DFT results

We ran DFT (PBE) on MgS (space group P3m1) and found that its static relative permittivity is 6.7. Experimentally, MgS (rock salt, Fm-3m) has a static permittivity of 11.

We ran DFT (PBEsol) on LiCNS (space group P6$_3$mc) and found that its static relative permittivity is 4.1.

We ran PBE+D3(BJ) on CaCl2 (space group R-3m) and found that its static relative permittivity is 5.5. When CaCl2 (deformed rutile, Pnnm) is measured, the static permittivity is 10.5.

When wurtzite GaN (space group P63mc) is calculated with DFT (PBEsol), the static relative permittivity is 10.5. When it is measured, the static permittivity is 9 (wurtzite).

We ran DFT (PBE) on potassium fluoride (space group Fm-3m) (biaxially strained by +3.6% in the (111) plane, cell otherwise fixed) and found that its static relative permittivity is 8.1. In experiments on unstrained KF (Fm-3m), the static permittivity is 5.46.

When TiGeO$_4$ (space group P2$_1$/c) (-4.5% strain along the [100] axis, no transverse cell relaxation) is calculated with DFT (PBEsol) (remark: doubtful), the static relative permittivity is 78.8.

We ran DFT (PBEsol) on YInO3 (space group R3c) and found that its static relative permittivity is 14.1. When YInO3 (P63cm) is measured, the static permittivity is 10 (295 K, impedance spectroscopy).

We ran PBE+D3(BJ) on ordered AlAs$_{0.5}$P$_{0.5}$ (space group P-4m2) (+3% axial strain in the [001] direction) and found that its static relative permittivity is 10.8.

We ran DFT (PBEsol) on wurtzite magnesium selenide (applied [0001]–[11-20] shear of +3.6%) and found that its static relative permittivity is 7.3.

We ran DFT (PBEsol) on silica (space group P3$_1$21) (biaxially strained by +3.6% in the (0001) plane) and found that its static relative permittivity is 4.6. As measured, unstrained SiO2 (quartz, P3121) has a static permittivity of 4.5 (approximate).

When MgZn4O5 (space group C2/m) is calculated with r2SCAN meta-GGA, the static relative permittivity is 20.4.

When pyrite-type CdS$_2$ is calculated with DFT (PBEsol), the static relative permittivity is 14.4.

When LiCdPO4 (space group I-4) (-1.6% biaxial strain in the (110) plane) is calculated with DFT (PBE), the static relative permittivity is 6.4.

We ran DFT (PBEsol) on gamma-germanium nitride and found that its static relative permittivity is 15.6. In the lab, Ge3N4 (phase not stated) shows a static permittivity of 6.5 (film).

When γ-Si3N4 (space group Fd-3m) (+1% biaxial strain in the (001) plane) is calculated with DFT (PBE), the static relative permittivity is 13.1. As measured, unstrained Si3N4 (phase not stated) has a static permittivity of 7.6.

We ran r2SCAN meta-GGA on ordered Sc$_{0.5}$In$_{0.5}$N (space group R-3m) and found that its static relative permittivity is 40.1.